First-principles data

r2SCAN+rVV10 run on orthorhombic copper mercury indium sulfide (CuHg2InS4) (space group Pmn21), (100) surface finished: surface energy σ = 0.47 J m-2
DFT (r2SCAN) run on Nb2ReMn3 (space group P63/mmc) finished: maximum local moment m_max = 2.78 Bohr magnetons, μ_0M_s = 0.00 T, absolute value of the spin polarization at EF = 0.00 %, energy gain of the FM state over the most stable alternative spin configuration = -106 meV per magnetic atom
hybrid DFT (HSE06) run on hexagonal indium aluminum selenide (InAlSe3) (space group P61) finished: theoretical lowest direct bandgap = 2.71 eV, theoretical Eg^SOC = 2.56 eV, density = 4.58 g/cm3, decomposition energy ΔEd (compound minus competing phases) = -7 meV per atom
an estimate of Ce³⁺'s light (PBEsol ΔSCF and a learned potential's force constants) run on monoclinic LuYO4 (space group Cm) finished: estimated Ce³⁺ Stokes shift = 0.39 eV, estimated bandwidth of each component of the Ce³⁺ emission doublet at 300 K = 291 meV
DFT (r2SCAN) run on Tm2Cu2Pb (space group Cmmm) finished: elastic shear modulus = 34 GPa, Young's modulus E = 89 GPa
DFT (r2SCAN) run on tetragonal nickel rhodium arsenide (NiRhAs) (space group P4mm) (remark: the magnetic order is undecided) finished: net spin moment = 0.08 μ_B/atom
HSEsol run on tetragonal In2GeSe (space group I-42d) finished: E_f = -0.28 eV per atom
an estimate of Ce³⁺'s light (PBEsol ΔSCF and a learned potential's force constants) run on monoclinic MgBaP2O7 (space group P21/c) finished: estimated Ce³⁺ Stokes shift = 0.23 eV, estimated bandwidth of each component of the Ce³⁺ emission doublet at 300 K = 192 meV